First-principles data

tetradymite-type Sb2SeTe2, P on the Sb site (P_Sb), site fraction 1/14
functional: HSE06
calculated widest gap near the Fermi level: 0.534 eV
calculated gap between filled and empty levels: 0.534 eV
experiment: undoped Sb2SeTe2 (R-3m): band gap 0.34 eV (296 K, optical transmission)

manganese gallate (I-4, tetragonal), neutral Ga vacancy (V_Ga) (site 1 of 2), 35 atoms/cell
functional: HSE06
remark: doubtful
calculated widest gap near the Fermi level: 1.613 eV

In8PAs6Sb (Pmm2, orthorhombic), neutral In vacancy (V_In) (next to 2 As, 1 P and 1 Sb), 32 atoms/cell
functional: HSE06
calculated widest gap near the Fermi level: 0.300 eV
calculated gap between filled and empty levels: 0.000 eV

Ge3Si2C3 (Fmm2, orthorhombic), neutral Si vacancy (V_Si), 64 atoms/cell
functional: HSE06
calculated widest gap near the Fermi level: 0.574 eV
calculated gap between filled and empty levels: 0.574 eV

Al4P2AsSb (Amm2), neutral As-on-Sb antisite, 48-atom cell
functional: M08-SO
calculated widest gap near the Fermi level: 3.013 eV
calculated gap between filled and empty levels: 3.013 eV

Cd8SeTe7 (R3m), Cl substituting for Te (site 5 of 7), 3.57% Cl
functional: HSE06
calculated widest gap near the Fermi level: 1.006 eV
calculated gap between filled and empty levels: 0.000 eV

Lu2MnSe4 (I4_1/amd, tetragonal), Zr on the Lu site (Zr_Lu), site fraction 1/8
functional: PBEsol
remark: doubtful: the moment doesn't fit the electron count, so bands are partly filled on this k-mesh
calculated widest gap near the Fermi level: 0.251 eV
calculated gap between filled and empty levels: 0.000 eV

BaSrW2O8 (I-4m2, tetragonal)
functional: DD-RSH-CAM+SOC
calculated widest gap near the Fermi level: 8.492 eV
calculated gap between filled and empty levels: 8.492 eV

copper nitride (Pm-3m, cubic), Cr on the Cu site (Cr_Cu), site fraction 1/24
functional: HSE06
calculated widest gap near the Fermi level: 0.508 eV
calculated gap between filled and empty levels: 0.508 eV
net spin moment of the cell: 5 μB
largest spin moment on one atom: 3.475 μB
experiment: undoped Cu3N (Pm-3m): band gap 1.75 eV

ordered GaAs0.5Sb0.5 (P1, triclinic)
functional: r²SCAN0
calculated widest gap near the Fermi level: 1.754 eV
calculated gap between filled and empty levels: 1.754 eV
experiment: GaAs0.5Sb0.5 (alloy, F-43m): band gap 0.81 eV

Mg3Zn5Se4Te4 (Pm, monoclinic)
functional: DD-RSH-CAM
calculated widest gap near the Fermi level: 2.497 eV
calculated gap between filled and empty levels: 2.497 eV

post-perovskite magnesium metagermanate, Ni on the Mg site (Ni_Mg), site fraction 1/6
functional: PBEsol
calculated widest gap near the Fermi level: 1.329 eV
calculated gap between filled and empty levels: 1.329 eV
experiment: undoped MgGeO3 (Pbca): optical gap 5.68 eV (polycrystal, 295 K, diffuse reflectance)